[GGA-PBEsol] Fe2AlO4 spinel in Fd-3m, Ge substituting for Al, 1 in 4: density of states N(E) averaged over approximately E_F ± 0.4 eV = 0.430 states/eV per atom, spin polarization ratio near the Fermi energy = -81.86 %, net spin magnetization integrated over the cell = 35 μB, highest spin moment of any atom = 3.760 μB
[PBE+D3(BJ)] ScVAs2Br2 in Pm, no. 6 (remark: doubtful): hole effective mass (harmonic mean over directions) = 2.088 m_e
[GGA-PBEsol] ordered Cd0.5Zn0.5Se in P3m1, no. 156, (11-20) facet, 6.2 Å film: electron affinity = 3.9 eV
[GGA-PBEsol] ordered ZnTe0.25Se0.75 in R3m, no. 160, neutral Zn antisite on the Se site (Zn_Se) (site 3 of 3), 32-atom cell: average outward displacement of the defect's nearest neighbors = 0.043 angstrom, maximum host-atom displacement = 0.070 angstrom
[HSE] ordered In0.5Al0.5As0.5P0.5 in P3m1, no. 156, As-site Sn (Sn_As), 1 in 9: calculated maximum gap around the Fermi energy = 1.159 eV, calculated energy of the lowest unoccupied state relative to the highest occupied state = 0.105 eV, highest spin moment of any atom = 0.192 μB
[HSE06@PBE] WMoO6 in P4mm: calculated energy band gap = 1.8 eV
[WC] ZrTaMo in Cmmm, no. 65, (010) facet, 20.8 Å film (remark: doubtful: it includes the strain energy of another functional's geometry): E_surf = 2.0 J/m2
[HSE] GaAlO3 in R32, no. 155: calculated maximum gap around the Fermi energy = 5.931 eV, calculated energy of the lowest unoccupied state relative to the highest occupied state = 5.931 eV [expt.: GaAlO3 (alloy, R-3c): band gap = 6.45 eV (film, XPS energy-loss onset)]
[GGA-PBE] AgCuAu2Sn2 in Immm, no. 71, (100) facet, 6.0 Å film: E_surf = 0.7 J/m2
[GGA-PBEsol] ScAuGe in P4/nmm, no. 129, (100) facet, 4.8 Å film: density of states N(E) averaged over approximately E_F ± 0.2 eV = 0.660 states/eV per atom
[r2SCAN+SOC] WGeSi in I4mm, no. 107: density of states N(E) averaged over approximately E_F ± 0.4 eV = 0.150 states/eV per atom
[RPBE] CdHg2Te3, (010)-cut slab, about 14 Å thick ({110} on the underlying cubic axes), with Se for the outermost Te: electron affinity = 4.6 eV
[GGA-PBEsol] BeGePAs in R3m, no. 160: density of states N(E) averaged over approximately E_F ± 0.4 eV = 0.101 states/eV per atom
[optB86b-vdW] Al4N3P in P-43m, no. 215, neutral Ar in an interstitial position (Ar_i), 64-atom cell, from the pure elements (remark: doubtful: it includes the strain energy of another functional's geometry): defect formation energy = 0.6 eV
[PBE+D3(BJ)] WSeTe in P-3m1, no. 164, 2D slab, 1 layer (remark: doubtful): electron affinity = 3.1 eV
[LAK] La2Zn6Sn2Ge in Amm2, no. 38 (remark: doubtful: it includes the strain energy of another functional's geometry): mixing enthalpy with respect to P-62m La2Zn6Ge3 and P-62m La2Zn6Sn3 = 8.748 meV/atom